{"formula": "TiNbCo4Al2", "sg": "P4/mmm", "xc": "PBE", "crystal density [g cm⁻³]": 6.949, "average nearest-neighbor distance [Å]": 2.554, "a [Å]": 4.178, "c [Å]": 5.893, "avg. NN distance at the Co site (8 neighbors) [Å]": 2.556}
{"formula": "In7Cu2Ag2Au", "sg": "P2, #3", "case": "at 2 GPa", "xc": "PBEsol", "N(E) within ~0.4 eV of E_F [states/eV per atom]": 0.352}
{"formula": "TiZrSr2O6", "sg": "P4/mcc, #124", "case": "+3% biaxial strain in the (001) plane", "xc": "optB88-vdW", "strain energy per atom [meV atom⁻¹]": 20.48, "mean in-plane stress σ_∥ (positive = tensile) [GPa]": 8.024}
{"formula": "Ga3InSe3S", "sg": "P3m1, #156", "case": "+1.2% biaxial strain in the (0001) plane", "xc": "revPBE+D3(BJ)", "calculated band-gap energy [eV]": 0.63}
{"formula": "MoSe2", "case": "2D sheet, -1% biaxial strain in its plane", "xc": "HSE06@PBE", "calculated band-gap energy [eV]": 2.00}
{"formula": "CrB-type NiB", "case": "+1.5% uniaxial strain along [001]", "xc": "PET-MAD-S 1.6 (machine-learned potential)", "remark": "without LO-TO splitting", "highest optical phonon frequency at Γ [cm-1]": 709}
{"formula": "RuCu", "sg": "Pm-3m", "xc": "PBE", "remark": "doubtful: it includes the strain energy of another functional's geometry", "E_form [eV per atom]": 0.47}
{"formula": "AlGa2P3", "sg": "P3m1, #156", "case": "-1% uniaxial strain along [0001]", "xc": "GW (G0W0@PBE)", "calculated band-gap energy [eV]": 2.14}
{"formula": "Hg2Mg2Se3Te", "sg": "P3m1, #156", "xc": "PBE", "crystal density [g cm⁻³]": 5.537, "average nearest-neighbor distance [Å]": 2.663, "a [Å]": 4.430, "c [Å]": 14.37, "avg. NN distance at the Hg site (4 neighbors) [Å]": 2.733}
{"formula": "Hf4CN3", "sg": "Pm-3m, #221", "case": "at 7.5 GPa", "xc": "LDA (VWN)", "N(E) within ~0.2 eV of E_F [states/eV per atom]": 0.256}
{"formula": "SnMgS2", "case": "2D sheet, +4% uniaxial strain along a shortest lattice vector", "xc": "PBE+rVV10L", "remark": "doubtful", "VBM depth below vacuum [eV]": 6.12}
{"formula": "CdAu4La2Ge", "sg": "R-3m, #166", "case": "+2.4% biaxial strain in the (10-10) plane", "xc": "PBEsol", "strain perpendicular to the (10-10) plane [%]": -2.902}
{"formula": "ordered Hf0.75Zr0.25N", "sg": "Pm-3m, #221", "xc": "r²SCAN", "mean atomic volume [Å³/atom]": 11.6}
{"formula": "Al2Zn3O6", "sg": "R3m, #160", "xc": "SevenNet-l3i5 (machine-learned potential)", "mean atomic volume [Å³/atom]": 10.9}
{"formula": "SnO2", "sg": "P3221, #154", "xc": "PBEsol", "remark": "without LO-TO splitting", "highest optical phonon frequency at Γ [cm-1]": 752, "expt.": "SnO2 (rutile, P42/mnm): highest zone-centre phonon 776 cm⁻¹ (B2g Raman)"}
{"formula": "Na3As", "sg": "Fm-3m, #225", "case": "-1.5% uniaxial strain along [110]", "xc": "PBEsol", "calculated band-gap energy [eV]": 0.22}
{"formula": "Ce2NiZrO6", "sg": "Fm-3m", "xc": "HSE06", "highest spin moment of any atom [μB]": 1.689}
{"formula": "ordered W0.5Mo0.5S2", "sg": "Pm, #6", "case": "+0.75% biaxial strain in the (001) plane", "xc": "PBE+D3(BJ)", "largest Mo–ligand distance in the first coordination shell [Å]": 2.413, "strain perpendicular to the (001) plane [%]": -0.371}
{"formula": "O3-CoNaO2", "sg": "R-3m, #166", "xc": "PBE", "electron band mass [m_0]": 1.15}
{"formula": "2H-SnS2", "sg": "P-3m1, #164", "case": "+1% biaxial strain in the (0001) plane", "xc": "vdW-DF-cx", "remark": "without LO-TO splitting", "highest optical phonon frequency at Γ [cm-1]": 324, "expt.": "unstrained SnS2 (P-3m1): highest zone-centre phonon 339 cm⁻¹ (single crystal, room-temperature far-infrared reflectivity)"}
{"formula": "CrN", "sg": "I4/mmm, #139", "case": "-4.5% biaxial strain in the (001) plane", "xc": "r²SCAN", "calculated band-gap energy [eV]": 0.00}
{"formula": "ZrPbO2Se", "sg": "P4mm, #99", "case": "-1% biaxial strain in the (100) plane", "xc": "PBE0@PBE", "calculated band-gap energy [eV]": 3.61}
{"formula": "In3As2Sb", "sg": "P3m1, #156", "xc": "SevenNet-l3i5 (machine-learned potential)", "mean atomic volume [Å³/atom]": 32.0}
{"formula": "AlPO4", "sg": "I-4, #82", "case": "+2% biaxial strain in the (001) plane", "xc": "LDA", "calculated minimum direct band gap [eV]": 5.599}